Calculated properties

Ti4AsInN2 (space group P-6m2, no. 187) by r²SCAN+SOC → electronic density of states near the Fermi level (within about 0.2 eV) 0.475 states/eV per atom
intermetallic TiRu4 (space group I4/m, no. 87) by r2SCAN → electronic density of states near the Fermi level (within about 0.2 eV) 1.112 states/eV per atom, orientationally averaged unscreened plasma frequency 5.271 eV, basal-plane Drude plasma energy ħω_p 5.012 eV, Drude ħω_p (c-axis component) 5.755 eV, direction-averaged ρλ 6.918 10⁻¹⁶ Ω m², (ρλ)_ab 7.672 10⁻¹⁶ Ω m²
Ca2Pt3Sn (space group R-3m) by HISS+SOC → electronic density of states near the Fermi level (within about 0.2 eV) 0.319 states/eV per atom
intermetallic SrMg2Sn2 (space group I4/mmm, no. 139), +2.4% [110] uniaxial strain by LAK → electronic density of states near the Fermi level (within about 0.2 eV) 0.283 states/eV per atom, strain energy per atom 2.004 meV per atom, stress along the uniaxial loading direction (positive for tension) 0.950 GPa
intermetallic YV2Ga2 (space group I4/mmm, no. 139), pressurized to 5 GPa by AM05 → electronic density of states near the Fermi level (within about 0.2 eV) 0.937 states/eV per atom
intermetallic Hf2Ti3Ir (space group R-3m, no. 166) by HSE06 → electronic density of states near the Fermi level (within about 0.2 eV) 0.986 states/eV per atom, shear modulus (VRH average) 57.95 GPa, E_Hill 154.0 GPa, elastic modulus C11 234.0 GPa, elastic modulus C12 101.9 GPa, elastic modulus C13 109.9 GPa
magnesium copper antimonide Mg2Cu3Sb (space group R-3m, no. 166) by LDA (VWN) → electronic density of states near the Fermi level (within about 0.2 eV) 0.270 states/eV per atom
zirconium niobium carbide ZrNb3C4 (space group I4/mmm, no. 139) by PBEsol → electronic density of states near the Fermi level (within about 0.2 eV) 0.336 states/eV per atom, shear modulus (VRH average) 207.2 GPa, E_Hill 505.0 GPa, elastic modulus C11 660.5 GPa, elastic modulus C12 116.8 GPa, elastic modulus C13 118.3 GPa
V2Ni (space group P-3m1) by HISS+SOC → electronic density of states near the Fermi level (within about 0.2 eV) 0.439 states/eV per atom
Ir, +1.6% biaxial strain parallel to (111), zero out-of-plane strain by PBEsol → electronic density of states near the Fermi level (within about 0.2 eV) 0.968 states/eV per atom, Fermi velocity averaged over the Fermi surface 7.528 10⁵ m/s, orientationally averaged unscreened plasma frequency 10.42 eV, basal-plane Drude plasma energy ħω_p 10.42 eV, Drude ħω_p (c-axis component) 10.41 eV, direction-averaged ρλ 3.761 10⁻¹⁶ Ω m² [lab value: Ir (Fm-3m): product of resistivity and mean free path = 3.8 10⁻¹⁶ Ω m² (film, 295 K, by Fuchs' model, Fuchs-Sondheimer fit of resistivity against thickness)]
intermetallic ZrAuZnSn (space group Pmmm, no. 47) by MS1 → electronic density of states near the Fermi level (within about 0.2 eV) 0.355 states/eV per atom, Fermi velocity averaged over the Fermi surface 6.459 10⁵ m/s
barium cadmium copper phosphide BaCdCu2P2 (space group P-3m1, no. 164), fixed BaMgCu2P2 cell by r²SCAN+SOC → electronic density of states near the Fermi level (within about 0.2 eV) 0.089 states/eV per atom
V4GaAlN2 (space group P-6m2) by OFR2 → electronic density of states near the Fermi level (within about 0.2 eV) 0.733 states/eV per atom
Si2CGe (space group P-4m2, no. 115), pressurized to 5 GPa by GFN1-xTB (tight binding) → electronic density of states near the Fermi level (within about 0.2 eV) 0.165 states/eV per atom, Fermi velocity averaged over the Fermi surface 3.108 10⁵ m/s
intermetallic Mg2LuZn4 (space group I4/mmm, no. 139) by WC → electronic density of states near the Fermi level (within about 0.2 eV) 0.334 states/eV per atom
intermetallic TaVGa (space group Imma, no. 74), -0.5% equibiaxial strain in (100) by HSE06 → electronic density of states near the Fermi level (within about 0.2 eV) 0.483 states/eV per atom, strain energy per atom 0.887 meV per atom, mean in-plane normal stress in the tension-positive convention -1.977 GPa
intermetallic Hf2PdCu3 (space group P4mm, no. 99) by HSE06 → electronic density of states near the Fermi level (within about 0.2 eV) 0.311 states/eV per atom
sodium copper tin telluride Na2Cu2SnTe4 (space group C2/m, no. 12) by r2SCAN → electronic density of states near the Fermi level (within about 0.2 eV) 0.310 states/eV per atom
magnesium copper zinc oxide Mg2CuZnO4 (space group Pmm2, no. 25) by r²SCAN+rVV10 → electronic density of states near the Fermi level (within about 0.2 eV) 0.095 states/eV per atom
barium iridium rhodium carbide BaIrRhC2 (space group I-4m2, no. 119), fixed BaIrRhB2 cell by r²SCAN-L → electronic density of states near the Fermi level (within about 0.2 eV) 0.302 states/eV per atom
intermetallic ScAu2Zn (space group Fm-3m, no. 225) by PBEsol → electronic density of states near the Fermi level (within about 0.2 eV) 0.476 states/eV per atom, Fermi velocity averaged over the Fermi surface 7.408 10⁵ m/s, orientationally averaged unscreened plasma frequency 6.550 eV, direction-averaged ρλ 9.261 10⁻¹⁶ Ω m²
Sc2SbO2 (space group I4/mmm, no. 139) by r2SCAN → electronic density of states near the Fermi level (within about 0.2 eV) 0.113 states/eV per atom, orientationally averaged unscreened plasma frequency 5.208 eV, basal-plane Drude plasma energy ħω_p 6.371 eV, Drude ħω_p (c-axis component) 0.448 eV, direction-averaged ρλ 22.20 10⁻¹⁶ Ω m², (ρλ)_ab 14.84 10⁻¹⁶ Ω m²
D03 Fe3Ga (space group Fm-3m), at 2 GPa by PBEsol → electronic density of states near the Fermi level (within about 0.2 eV) 0.827 states/eV per atom, Fermi velocity averaged over the Fermi surface 2.560 10⁵ m/s, spin polarisation of the electronic states near the Fermi level -37.78 %, max. atomic spin moment ms 2.372 μ_B [lab value: Fe3Ga (Fm-3m) at ambient pressure: ordered moment = 1.7 μB (for Fe)]
AlGa4N2As3 (space group R3m, no. 160) by optB86b-vdW → electronic density of states near the Fermi level (within about 0.2 eV) 0.110 states/eV per atom
lanthanum scandium telluride LaScTe (space group P4/nmm, no. 129) by LDA (remark: doubtful: the average over energy may be far from the value at the Fermi level itself, and can even change the other way) → electronic density of states near the Fermi level (within about 0.2 eV) 0.844 states/eV per atom
WNbSSe3 (space group P3m1, no. 156), +1.6% biaxial strain parallel to (0001), zero out-of-plane strain by LDA → electronic density of states near the Fermi level (within about 0.2 eV) 0.529 states/eV per atom
hafnium titanium telluride Hf2TiTe6 (space group P-3m1, no. 164), -1% equibiaxial strain in (0001) by r²SCAN+D3(BJ) → electronic density of states near the Fermi level (within about 0.2 eV) 0.305 states/eV per atom, strain energy per atom 1.983 meV per atom, mean in-plane normal stress in the tension-positive convention -1.065 GPa
Er4Au3Li (space group P4/mmm) by PBEsol (remark: not the ground state) → electronic density of states near the Fermi level (within about 0.2 eV) 4.064 states/eV per atom, spin polarisation of the electronic states near the Fermi level -83.97 %, max. atomic spin moment ms 2.484 μ_B
PdB (space group I41/amd) by r2SCAN → electronic density of states near the Fermi level (within about 0.2 eV) 0.280 states/eV per atom
RuCu (space group P4/nmm) by PBEsol → electronic density of states near the Fermi level (within about 0.2 eV) 0.842 states/eV per atom, Fermi velocity averaged over the Fermi surface 4.349 10⁵ m/s, orientationally averaged unscreened plasma frequency 6.431 eV, basal-plane Drude plasma energy ħω_p 7.087 eV, Drude ħω_p (c-axis component) 4.857 eV, direction-averaged ρλ 6.059 10⁻¹⁶ Ω m²
In2NP (space group R3m, no. 160) by vdW-DF-C09 → electronic density of states near the Fermi level (within about 0.2 eV) 0.128 states/eV per atom
titanium aluminum arsenide Ti6Al2As (space group P-62m, no. 189), fixed Ti6Ga2As cell by LDA → electronic density of states near the Fermi level (within about 0.2 eV) 0.901 states/eV per atom